crystal; symmetry; system; expt.; functional; result
AlInSb2; P-4m2; under uniaxial strain of -0.5% in the [100] direction; -; PBE+D3(BJ); conduction-band effective mass 0.04 m₀
CaF2; Fm-3m; +1% biaxial strain in the (111) plane; -; DFT-LDA; conduction-band effective mass 0.55 m₀
As2SnTe4; I-4m2; -; -; GGA-PBEsol; V/N 29 Å3/atom
PbS4Si; I-4; 3 GPa; -; GGA-PBEsol; conduction-band effective mass 0.36 m₀
hexagonal WSi2; P6222; +1.5% biaxial strain in the (10-10) plane; unstrained WSi2 (I4/mmm): volume = 13.48 Å³/atom (diffraction); r2SCAN meta-GGA; V/N 14 Å3/atom
Mg5S4Se; Imm2; -; -; r2SCAN meta-GGA; enthalpy of formation -1.6 eV atom⁻¹
SeTe5Zn6; P3m1; under uniaxial strain of +2% in the [1-100] direction, other dimensions fixed; -; Stillinger-Weber (force field); "E_strained − E_unstrained 2.912 meV per atom; tension-positive uniaxial stress 1.659 GPa"
Co3Mn; P63/mmc; -; -; MACE-MPA-0 (machine-learned potential); enthalpy of formation 0.0 eV atom⁻¹
rutile germanium dioxide; -; -; band gap = 4.68 eV (rutile); DFT-LDA; theoretical direct band gap 1.865 eV
HfSe8Sn2Zr; -; nanosheet; -; GGA-PBE; work function Φ 5.7 eV
zinc sulfide (ZnS); P63/mmc; -; ZnS (phase not stated): band gap = 3.6 eV (bulk); HSE06@PBE; theoretical energy gap 1.4 eV
Ti2GeO; Cmmm; -; -; GGA-PBEsol; enthalpy of formation -1.3 eV atom⁻¹
HfO8Ti2Zr; Pmm2; strained +3% in shear between [001] and [010]; -; HSE06 hybrid DFT; theoretical direct band gap 3.760 eV
Cd4S3Se; R3m; +1% biaxial strain in the (0001) plane; -; GGA-PBE; V/N 27 Å3/atom
PbZrO3; Amm2; -; volume = 14.36 Å³/atom (diffraction); GGA-PBE; V/N 15 Å3/atom
GeSSeSn; P3m1; -; -; DFT-LDA; theoretical energy gap 0.0 eV